{"formula": "CoIrNb2Ni8", "sg": "P-4m2, #115", "case": "-0.8% axial strain in the [100] direction", "xc": "PET-OMat-S (machine-learned potential)", "energy relative to the unstrained cell [meV/atom]": 0.703, "uniaxial stress, positive in tension [GPa]": -2.357}
{"formula": "ReSeTe", "case": "sheet", "xc": "r2SCAN+rVV10", "density of states within about 0.2 eV of the Fermi level [states/eV per atom]": 0.666}
{"formula": "As3BiGa5N", "sg": "R3m, #160", "xc": "BEEF-vdW", "volume [Å³/atom]": 23.5}
{"formula": "CoZrF6 (cobalt hexafluorozirconate)", "sg": "I4/m, #87", "xc": "r²SCAN", "largest spin moment on one atom [μB]": 2.773}
{"formula": "Au2Li2SSe", "sg": "C2/m, #12", "case": "(010) plane strained biaxially by +1%", "xc": "HSE", "remark": "doubtful: two programs disagree under PBEsol", "lattice constant a [Å]": 10.72, "lattice constant b [Å]": 4.581, "lattice constant c [Å]": 11.82, "longest distance from Li to its first shell of neighbours [Å]": 3.068, "strain normal to the (010) plane [%]": -0.976}
{"formula": "Ti4InN2S", "sg": "P-6m2", "xc": "GGA-PBEsol", "formation energy [eV/atom]": -1.50}
{"formula": "O6RuScSr2", "sg": "C2/m, #12", "xc": "HSE", "computed band gap [eV]": 1.92}
{"formula": "BaMoWO6", "sg": "P-31c", "xc": "MVS", "net magnetic moment [μB/atom]": 0.22}
{"formula": "Ag2S3SeSnSr", "sg": "P1, #1", "case": "+1.5% axial strain in the [010] direction", "xc": "GGA-PBEsol", "volume [Å³/atom]": 23.9}
{"formula": "Au2GeSe3", "sg": "Imm2, #44", "xc": "r²SCAN", "density of states within about 0.2 eV of the Fermi level [states/eV per atom]": 0.261}
{"formula": "MgCu2O3", "sg": "Pmmn", "xc": "r²SCAN", "lattice constant a [Å]": 4.027, "lattice constant b [Å]": 9.331, "lattice constant c [Å]": 3.163, "density [g/cm³]": 5.572, "mean distance to the nearest neighbour [Å]": 1.935, "shortest distance from Cu to its first shell of neighbours [Å]": 1.904, "expt.": "a = 4, b = 9.35, c = 3.19 Å (diffraction, on the paper's own axes)"}
{"formula": "tetragonal CaTiO3", "sg": "I4/mcm", "case": "+1.6% uniaxial strain along [100]", "xc": "GGA-PBEsol", "remark": "doubtful", "mean electron effective mass [m_e]": 0.75}
{"formula": "Cd3SeTe2", "sg": "C2/c", "xc": "vdW-DF2", "remark": "doubtful: it includes the strain energy of another functional's geometry", "formation energy [eV/atom]": -0.29}
{"formula": "Al4NiPt2Ru", "sg": "Cmmm, #65", "case": "ε_biax = +2% in the (010) plane, all other strains zero", "xc": "GGA-PBEsol", "density of states within about 0.2 eV of the Fermi level [states/eV per atom]": 0.397, "energy relative to the unstrained cell [meV/atom]": 13.18, "mean in-plane stress, positive in tension [GPa]": 7.484}
{"formula": "GaNbZr", "sg": "I4/mmm, #139", "xc": "WC", "computed band gap [eV]": 0.00}
{"formula": "F6HgRb2", "sg": "Fm-3m, #225", "xc": "PET-MAD-S 1.6 (machine-learned potential)", "volume [Å³/atom]": 18.1}
{"formula": "BrClIY", "sg": "P-1, #2", "xc": "HSE06+D3(BJ)", "computed smallest direct gap [eV]": 3.590}
{"formula": "Ca2O6ScTa", "sg": "P4/mmm, #123", "xc": "LDA", "remark": "doubtful", "hole mass (harmonic mean over directions) [m_e]": 1.341}
{"formula": "ZrAu2Al", "sg": "Fm-3m", "xc": "LDA", "volume [Å³/atom]": 17.3}
{"formula": "Li2BaCd2Ge2", "sg": "R-3m", "case": "-2% uniaxial strain along [1-100]", "xc": "GGA-PBEsol", "mean transverse strain [%]": 0.515}
{"formula": "MnNiO8Te2", "sg": "P-3m1, #164", "xc": "GGA-PBEsol", "volume [Å³/atom]": 13.2}
{"formula": "Cs2CdAsH", "sg": "P21/m", "xc": "mBJ", "mean electron effective mass [m_e]": 0.44}
{"formula": "AsLa3S3", "sg": "P21/m, #11", "xc": "TASK", "computed band gap [eV]": 1.18}
{"formula": "N2OTaY", "sg": "P3221, #154", "xc": "MACE-MPA-0 (machine-learned potential)", "remark": "without LO-TO splitting", "highest zone-center phonon frequency [cm-1]": 840}
{"formula": "InO3V", "sg": "P63/mmc, #194", "xc": "r²SCAN", "density [g/cm³]": 5.767, "mean distance to the nearest neighbour [Å]": 2.090, "lattice constant a [Å]": 3.447, "lattice constant c [Å]": 11.96, "mean distance from the In site to its 5 nearest neighbours [Å]": 2.057}
{"formula": "Mg6RhPt5", "sg": "Cmmm", "case": "-4.5% uniaxial strain along [010]", "xc": "LDA (VWN)", "density of states within about 0.4 eV of the Fermi level [states/eV per atom]": 0.272}
{"formula": "Hf3Co2Ni2Si5", "sg": "Pmm2", "xc": "r²SCAN", "volume [Å³/atom]": 15.2}
{"formula": "Cd2Hg2S2Se3Zn", "sg": "Cm, #8", "case": "(100) plane strained biaxially by +2%", "xc": "AM05", "computed band gap [eV]": 0.24}
{"formula": "CdI2-type vanadium ditelluride", "xc": "r2SCAN+rVV10", "density of states within about 0.2 eV of the Fermi level [states/eV per atom]": 0.743, "mean Fermi velocity [10⁵ m/s]": 2.447, "spin polarisation near the Fermi level [%]": 73.65, "largest spin moment on one atom [μB]": 1.614}
{"formula": "KSmO2", "sg": "R-3m", "xc": "HSE", "net magnetic moment [μB/atom]": 1.25}
{"formula": "C6Ti5V", "sg": "C2/m, #12", "case": "(100) plane strained biaxially by -0.75%", "xc": "GGA-PBEsol", "density of states within about 0.4 eV of the Fermi level [states/eV per atom]": 0.256, "energy relative to the unstrained cell [meV/atom]": 2.117, "mean in-plane stress, positive in tension [GPa]": -4.503}
{"formula": "Ni4Rh", "sg": "I4/mmm, #139", "case": "(001) plane strained biaxially by +2%", "xc": "rVV10", "net magnetic moment [μB/atom]": 0.69}